DFT results

We ran PBE on monoclinic hafnium zirconium nitride HfZr2N3 in P2/m, No. 10 and found that its enthalpy of formation is -1.74 eV atom⁻¹. We ran r2SCAN on CuPdAgIn in F-43m and found that its density of states at the Fermi level is 0.313 states/eV per atom and its mean Fermi speed is 11.68 10⁵ m/s. When NaSnHBr2 in P4/mmm is calculated with PET-MAD-S 1.6 (machine-learned potential), the C11 is 68.43 GPa, the C12 is 19.91 GPa, the C13 is -0.13 GPa, the C33 is 54.56 GPa and the C44 is -2.51 GPa. When a sheet of Bi2In2SeTe5 is calculated with HSE06 (remark: doubtful), the E_vac − E_CBM is 4.39 eV. We ran PBEsol on rhombohedral Ba2PCl in R-3m, No. 166 (+0.8% uniaxial strain along [11-20]) and found that its volume is 34.0 Å³ per atom. As measured, unstrained Ba2PCl (R-3m) has a volume of 35.15 Å³/atom (diffraction). When SnGeO4 in Pnc2 is calculated with PBEsol, the lowest zone-center optical phonon frequency (negative if imaginary) is 150.4 cm⁻¹, the average electronic part of the relative permittivity is 4.788 and the zero-frequency electronic refractive index (directional average) is 2.188. When tetragonal tantalum niobium phosphide TaNb2P3 in I4/mmm, No. 139 is calculated with PET-MAD-S 1.6 (machine-learned potential), the volume is 16.5 Å³ per atom. We ran PET-MAD-S 1.6 (machine-learned potential) on orthorhombic copper aluminum fluoride CuAlF4 in Cmmm, No. 65 (remark: doubtful: it includes the strain energy of another functional's geometry) and found that its enthalpy of formation is -2.84 eV atom⁻¹. We ran LDA on tetragonal lead zirconium tin oxide Pb2ZrSnO6 in I4mm, No. 107 (+1% biaxial strain in the (001) plane, other dimensions held) and found that its computed min. direct gap is 2.564 eV. When PdPt4Ni3 in P4mm is calculated with PBEsol, the volume is 13.3 Å³ per atom. We ran HSE06 on tetragonal ordered Sn0.5Si0.5C in P-4m2, No. 115 (-1.6% uniaxial strain along [100]) and found that its computed energy band gap is 1.82 eV. We ran r2SCAN on monoclinic HfGe2TiO8 in C2/m, No. 12 (-1% biaxial strain in the (010) plane) and found that its volume is 10.3 Å³ per atom.